DFT results

Nb7Cu (P4/mmm); r2SCAN; volume: 17.3 Å³ per atom
CdSe (No. 160); HSE06; volume: 29.0 Å³ per atom; vs measured: CdSe (P63mc): volume 28.05 Å³/atom (diffraction)
VMo2 (No. 139); PET-OMat-S (machine-learned potential); volume: 14.9 Å³ per atom
BaCuSn3 (No. 107), +0.5% (100) biaxial strain; MACE-MPA-0 (machine-learned potential); volume: 27.6 Å³ per atom
AgCNS (No. 15), under an applied pressure of 4 GPa; r2SCAN; volume: 15.8 Å³ per atom; vs measured: AgCNS (C2/c) at ambient pressure: volume 17.71 Å³/atom (diffraction)
ZrSn2S5Se (No. 156), +1.6% (0001) biaxial strain; SCAN+rVV10; volume: 24.0 Å³ per atom
TiAuAl (No. 71); AM05; volume: 15.9 Å³ per atom
Sr2PdAg (R3m); PET-MAD-S 1.6 (machine-learned potential); volume: 35.4 Å³ per atom
AlIn3P4 (P-43m); PET-MAD-S 1.6 (machine-learned potential); volume: 24.3 Å³ per atom
CdB2O4 (No. 66); r²SCAN+D3(BJ)-ATM; volume: 9.3 Å³ per atom
Mg2Cd5STe6 (R3m), -1.2% biaxial strain in the (0001) plane; HSE06; volume: 32.8 Å³ per atom
rhombohedral ScCuO2, ε_[0001] = -3.6%, uniaxial; PET-MAD-S 1.6 (machine-learned potential); volume: 12.6 Å³ per atom; vs measured: unstrained ScCuO2 (R-3m): volume 12.75 Å³/atom (diffraction)
Au2Ga2Te3Se (C2), -1.2% biaxial strain in the (001) plane; SevenNet-l3i5 (machine-learned potential); volume: 29.9 Å³ per atom
Si2SnGe (No. 9), ε_[001] = -2%, uniaxial; HSE06; volume: 23.7 Å³ per atom
YCuAs (P63/mmc); PBEsol; volume: 18.3 Å³ per atom
Sr2CaTe3 (No. 164); PBEsol; volume: 34.5 Å³ per atom